Calculated properties

* SnSe (Cmcm, no. 63), -1.5% uniaxial strain along [100]: rVV10 lowest optical phonon at the zone centre (negative if imaginary) -59.32 cm⁻¹
* CuCd2GaS4 (I-42m): DFT-PBE lowest optical phonon at the zone centre (negative if imaginary) 63.27 cm⁻¹
* InBGaAl2N5 (R3m): DFT-PBEsol lowest optical phonon at the zone centre (negative if imaginary) 68.89 cm⁻¹
* AgAlSSe (R3m, no. 160): DFT-r2SCAN lowest optical phonon at the zone centre (negative if imaginary) 44.00 cm⁻¹
* LaZnPO (P4/nmm, no. 129), -0.5% biaxial strain in the (100) plane: DFT-PBE lowest optical phonon at the zone centre (negative if imaginary) 61.10 cm⁻¹
* cubic PbZrO3: DFT-PBE lowest optical phonon at the zone centre (negative if imaginary) -124.9 cm⁻¹
* GaAlN2 (R-3m, no. 166), at 6 GPa: DFT-PBEsol lowest optical phonon at the zone centre (negative if imaginary) 208.1 cm⁻¹, mean electronic relative permittivity 6.176, long-wavelength refractive index (mean over directions) 2.485, birefringence (extraordinary less ordinary index) 0.012; vs expt.: Al0.5Ga0.5N (alloy, P63mc): electronic permittivity 4.4 (film, in the basal plane, infrared ellipsometry)
* IrCuAl2 (P4/mmm, no. 123), -3% biaxial strain in the (100) plane, other dimensions held: DFT-PBE lowest optical phonon at the zone centre (negative if imaginary) 132.6 cm⁻¹
* TaMoO4 (P-421m, no. 113): PET-OMat-S (machine-learned potential) (remark: doubtful: it relaxed to a cell whose proportions differ from the given one's by over 8%) lowest optical phonon at the zone centre (negative if imaginary) 126.1 cm⁻¹
* Cd2Ga3Al3 (P-4m2, no. 115): PET-MAD-S 1.6 (machine-learned potential) lowest optical phonon at the zone centre (negative if imaginary) 43.72 cm⁻¹
* 3C-SiC (F-43m, no. 216), +2% uniaxial strain along [001]: DFT-PBEsol lowest optical phonon at the zone centre (negative if imaginary) 792.1 cm⁻¹
* Cd4S3Te (P3m1, no. 156): DFT-r2SCAN lowest optical phonon at the zone centre (negative if imaginary) 24.63 cm⁻¹
* Pt3In5Al (P3m1, no. 156): MACE-MPA-0 (machine-learned potential) lowest optical phonon at the zone centre (negative if imaginary) 38.79 cm⁻¹
* Sb2Te3 (R-3m, no. 166), at 1 GPa: PET-MAD-S 1.6+D3(BJ) (machine-learned potential) lowest optical phonon at the zone centre (negative if imaginary) 53.53 cm⁻¹
* InAlO3 (R3m, no. 160), -2.25% biaxial strain in the (10-10) plane, other dimensions held: MACE-MPA-0 (machine-learned potential) lowest optical phonon at the zone centre (negative if imaginary) 183.3 cm⁻¹
* CoCl2, nanosheet, +3.6% biaxial strain in its plane: RPBE lowest optical phonon at the zone centre (negative if imaginary) 134.8 cm⁻¹